zircon-type YAsO4 (space group I41/amd) by BLYP => atomic volume 13.8 Å³ per atom [measured: volume 12.40 Å³/atom (diffraction)]
B20 MnSi by RPBE => atomic volume 11.7 Å³ per atom [measured: volume 11.82 Å³/atom (diffraction)]